Simulation summary

Task: estimate the BEEF-vdW result for GaSb₃Se₄Te₂ (R3m, rhombohedral).
Answer: mean atomic volume 30.1 A^3/atom

Q: What does PET-OMAD-S (machine-learned potential) give for Zr₂S (P6₃/mmc, hexagonal) (+1.5% axial strain in the [0001] direction)?
A: The mean atomic volume is 19.8 A^3/atom.

Q: What does r2SCAN+rVV10 give for Ta₂NiIrPt₂Zn₂ (C222, orthorhombic) (biaxial ε_∥ = -0.8%, (001) plane)?
A: The mean atomic volume is 14.4 A^3/atom.

Task: estimate the hybrid DFT (HSE06) result for YScO₄ (Cm, monoclinic) (external pressure of 3 GPa).
Answer: mean atomic volume 11.5 A^3/atom

Q: What does rVV10 give for Ti4S2Se5Te (P3m1)?
A: The mean atomic volume is 22.4 A^3/atom.

Q: What does DFT-PBEsol give for CaZn₂P₂ (P-3m1, trigonal)?
A: The mean atomic volume is 18.4 A^3/atom.
In the lab, it shows a volume of 19.31 Å³/atom (diffraction).

Q: What does PET-OMAD-S (machine-learned potential) give for keutschite (AgCu₂AsS₄)?
A: The mean atomic volume is 19.0 A^3/atom.

Task: estimate the DFT (r2SCAN) result for Mn2Co2HfZrSi4 (C222).
Answer: mean atomic volume 13.6 A^3/atom

Task: estimate the DFT-PBEsol result for Ca₃Se₂Te (P-3m1, trigonal) (external pressure of 1 GPa).
Answer: mean atomic volume 26.7 A^3/atom

Q: What does DFT-PBEsol give for Zr₂V₃Ir (R-3m, rhombohedral)?
A: The mean atomic volume is 16.1 A^3/atom.

Task: estimate the HSE12s result for Ca₂LaN₂ (C2/m, monoclinic).
Answer: mean atomic volume 22.2 A^3/atom

Q: What does DFT (r2SCAN) give for Cu₂SiS₃ (Cmc2₁, orthorhombic) (-2% axial strain in the [100] direction)?
A: The mean atomic volume is 17.3 A^3/atom.

Task: estimate the DFT-PBEsol result for LiAgPb₂I₆ (R3, rhombohedral) (external pressure of 4 GPa).
Answer: mean atomic volume 31.6 A^3/atom

Q: What does vdW-DF2 give for NbW₄Mo (C2/m, monoclinic) (-1.5% axial strain in the [010] direction)?
A: The mean atomic volume is 17.2 A^3/atom.

Q: What does DFT-PBEsol give for Ga₃SbNAs₃ (Amm2, orthorhombic)?
A: The mean atomic volume is 20.9 A^3/atom.

Task: estimate the DFT (r2SCAN) result for Sc₂SbAsO₆ (R3m, rhombohedral) (biaxial ε_∥ = -1.6%, (10-10) plane).
Answer: mean atomic volume 14.4 A^3/atom

Task: estimate the hybrid DFT (HSE06) result for Hg3Se2Te (Cm).
Answer: mean atomic volume 31.4 A^3/atom

Q: What does DFT (LDA) give for Sn₃Pt₂S₈Se₂ (P3m1, trigonal) (remark: doubtful: it relaxed to a cell whose proportions differ from the given one's by over 8%)?
A: The mean atomic volume is 20.1 A^3/atom.

Task: estimate the SevenNet-l3i5+D3(BJ) (machine-learned potential) result for LuScO₂BrCl (Pmm2, orthorhombic).
Answer: mean atomic volume 20.4 A^3/atom

Task: estimate the HSE06+D3(BJ) result for Zr₃SeTe₅ (P3m1, trigonal) (biaxial ε_∥ = -1.6%, (0001) plane).
Answer: mean atomic volume 26.4 A^3/atom

Q: What does PET-OMat-S (machine-learned potential) give for Ti₆PtAs₂ (P-62m, hexagonal)?
A: The mean atomic volume is 16.5 A^3/atom.

Q: What does WC give for PdIn₂ (I4/mcm, tetragonal)?
A: The mean atomic volume is 20.4 A^3/atom.

Task: estimate the DFT-PBEsol result for NbPt (P4/nmm, tetragonal).
Answer: mean atomic volume 16.2 A^3/atom

Task: estimate the r2SCAN+rVV10 result for Ag₃ZrF₇ (Cm, monoclinic).
Answer: mean atomic volume 14.0 A^3/atom

Task: estimate the PET-MAD-S 1.6 (machine-learned potential) result for Ga₂Al₄N₃As₃ (Cm, monoclinic) (+1.6% axial strain in the [100] direction) (remark: doubtful: this method may have relaxed the cell to another structure than the given one).
Answer: mean atomic volume 16.4 A^3/atom

Q: What does r2SCAN+D3(BJ) give for NOClF4 (I4cm) (at 4.5 GPa)?
A: The mean atomic volume is 12.2 A^3/atom.

Q: What does vdW-DF2 give for TiPdP (P-62m)?
A: The mean atomic volume is 15.8 A^3/atom.

Q: What does DFT (r2SCAN) give for ordered Zn₀.₅Cd₀.₅O (I-42d, tetragonal) (external pressure of 12 GPa)?
A: The mean atomic volume is 11.7 A^3/atom.

Q: What does hybrid DFT (HSE06) give for Ga₄PAsSb₂ (Pmm2, orthorhombic) (-1.5% axial strain in the [010] direction)?
A: The mean atomic volume is 24.9 A^3/atom.

Task: estimate the hybrid DFT (HSE06) result for K2NaBi (P63/mmc) (-1% biaxial strain in the (0001) plane).
Answer: mean atomic volume 39.2 A^3/atom

Q: What does DFT-PBEsol give for Ba₂CaAl (P4mm, tetragonal)?
A: The mean atomic volume is 40.3 A^3/atom.

Task: estimate the r2SCAN+SOC result for ZrNi₅ (Cmmm, orthorhombic) (+1.6% axial strain in the [010] direction).
Answer: mean atomic volume 12.1 A^3/atom